First-principles data

crystal & symmetry & system & theory & remark & result & experiment \\
\hline
ordered Mg₀.₂₅Cd₀.₇₅Te & Pm3̄m & - & PBEsol & - & formation enthalpy -0.39 eV per atom & - \\
tetragonal CaTiO3 & I4/mcm & -0.75% uniaxial strain along [001] & HSE06 & - & calculated lowest direct bandgap 3.833 eV; harmonic mean of the directional hole effective masses 1.719 m₀; total energy per atom referenced to zero strain 0.716 meV atom⁻¹; stress along the uniaxial loading direction (positive for tension) -2.503 GPa & unstrained CaTiO3 (orthorhombic perovskite, Pnma): smallest direct gap 3.5 eV (Gamma-Gamma, approximate) \\
lithium silver chloride (Li₂AgCl) & Cmcm & - & PBEsol & - & mean atomic volume 17.2 A^3/atom & - \\
niobium oxide (NbO₂) & Pbca & - & r2SCAN & - & spectral reflectance at 589 nm 39.28 %; n at 589 nm 2.707; k at 589 nm 2.022; n at 193 nm 1.790; k at 193 nm 1.309 & - \\
CdSnTe2 & P4/mmm & on the lattice of PbSnTe2 & LDA & - & calculated electronic band gap 0.00 eV & - \\
titanium niobium nickel silicide (TiNb₂NiSi₄) & Pm & - & PBEsol & - & avg. 1NN shell distance (Nb site) 2.864 Å & - \\
Mn-Fe compound Mn₁₃Fe₃ & Amm2 & under biaxial strain of +2.4% in the (100) plane & PBEsol & doubtful & density of states within about 0.4 eV of the Fermi energy 1.245 states/eV per atom; electron spin polarization in an energy window around E_F -9.56 %; largest local magnetic moment (spin contribution) 1.567 μB; total energy per atom referenced to zero strain 9.872 meV atom⁻¹; half-trace of the in-plane stress tensor (compression negative) 5.840 GPa & - \\
CrBiS2 & C2/m & - & PBEsol+DMFT & - & long-time d-shell moment in the paramagnet (maximum over sites) 3.099 μB; largest equal-time local magnetic moment of any d shell 3.322 μB & - \\
calcium zirconium oxide (Ca₂ZrO₄) & I4/mmm & - & G0W0+BSE & - & 589 nm refractive index with excitonic contributions included 2.006 & - \\
C₇H₁₀N₂O₂ & P1̄ & under 6 GPa & rVV10 & doubtful: the cell isn't fully relaxed & mean atomic volume 6.8 A^3/atom & C7H10N2O2 (P-1) at ambient pressure: volume 9.08 Å³/atom (diffraction) \\
CoNi2Rh3Al6 & Pm & - & MACE-MPA-0 (machine-learned potential) & without LO-TO splitting & highest-frequency Γ mode without LO–TO splitting 373 cm^-1 & - \\
barium iron selenide (BaFe₂Se₄) & I4/m & - & r2SCAN+rVV10 & not the ground state & density of states within about 0.2 eV of the Fermi energy 0.373 states/eV per atom; electron spin polarization in an energy window around E_F 82.80 %; largest local magnetic moment (spin contribution) 2.644 μB & ordered moment 2.09 μB (for Fe, at 2 K, by neutron diffraction, on a powder) \\
Rb₂GeH₅F & I4mm & - & PBEsol & - & harmonic mean of the directional hole effective masses 1.095 m₀ & - \\
NaCl-type YSe & - & - & GW (G0W0 from PBE) & - & density of states within about 0.2 eV of the Fermi energy 0.493 states/eV per atom; average electron speed at the Fermi level 8.621 10⁵ m/s & - \\
Co-Al-Ni compound Co₂Al₃Ni₃ & Pm & at the lattice parameters of Co₂Pd₃Ni₃ & PBEsol & - & net magnetic moment μ 0.28 μB/atom & - \\
TiNbNi2Al4 & Pmm2 & - & PBEsol & - & calculated electronic band gap 0.00 eV & - \\